Simulation summary

LiNbIrIn (F-43m, no. 216) | PET-OMat-S (machine-learned potential) | volume 16.1 Å³ per atom
InGa4BAs6 (P3m1, no. 156) | PET-MAD-S 1.6+D3(BJ) (machine-learned potential) | lowest optical phonon at the zone centre (negative if imaginary) 36.62 cm⁻¹
Ag2TiCrS4 (P2/m, no. 10) | r²SCAN (remark: doubtful; without LO-TO splitting) | highest zone-center phonon 433 cm⁻¹
Ag2PSe4 (I-42m, no. 121) | r²SCAN | formation energy -0.09 eV per atom
PdAu3N (Pm-3m, no. 221) | PBEsol | density of states within about 0.2 eV of the Fermi level 0.163 states/eV per atom | shear modulus (Hill average) 33.64 GPa | Young's modulus (Hill average) 94.53 GPa | elastic constant C11 241.0 GPa | elastic constant C12 128.8 GPa | elastic constant C44 23.56 GPa
fergusonite LaNbO4 (C2/c), +1.6% uniaxial strain along [001] | PBEsol | volume 13.7 Å³ per atom; vs experiment: unstrained LaNbO4 (C2/c): volume = 13.95 Å³/atom (diffraction)
Rb2CaCl2I2 (I4/mmm, no. 139), at 6 GPa | PBEsol | lowest optical phonon at the zone centre (negative if imaginary) 39.35 cm⁻¹ | mean electronic relative permittivity 3.518 | long-wavelength refractive index (mean over directions) 1.876 | birefringence (extraordinary less ordinary index) 0.061
MgV2O6 (C2/m), -0.8% biaxial strain in the (010) plane | PET-OMat-S (machine-learned potential) (remark: without LO-TO splitting) | highest zone-center phonon 964 cm⁻¹; vs experiment: unstrained MgV2O6 (C2/m): highest zone-centre phonon = 925 cm⁻¹ (powder, Raman)
ordered SrSe0.8Te0.2 (Immm, no. 71), under uniaxial strain of +2.4% in the [001] direction | PBEsol | lowest optical phonon at the zone centre (negative if imaginary) 56.25 cm⁻¹ | mean electronic relative permittivity 5.562 | long-wavelength refractive index (mean over directions) 2.358
CsRbOsO2F4 (Cm) | r²SCAN | volume 17.7 Å³ per atom
ordered ZnSn0.5Si0.5N2 (I-4, no. 82), (001)-plane biaxial strain: -2% | PBEsol (remark: without LO-TO splitting) | highest zone-center phonon 795 cm⁻¹
BaTiP2 (R-3m, no. 166) | PBEsol | lowest optical phonon at the zone centre (negative if imaginary) 113.8 cm⁻¹